First-principles data

TiRuAgGa (I-4m2); r2SCAN; calculated VBM–CBM gap 0.00 eV
B2 IrAl (Pm-3m), -1.5% (001) biaxial strain; r2SCAN; bulk resistivity × MFP, c direction 11.31 10⁻¹⁶ Ω m²; E(ε) − E(0) 6.664 meV/atom; mean biaxial stress (tension positive) -4.436 GPa
Heusler ScPd2Ga; LDA (VWN); DOS within ~0.2 eV of EF 0.487 states/eV per atom; ⟨vF⟩ 6.207 10⁵ m/s
hexagonal La2O3; PBEsol; volume per atom 16.0 Å³/atom; vs experiment: La2O3 (Ia-3): volume 18.62 Å³/atom (diffraction)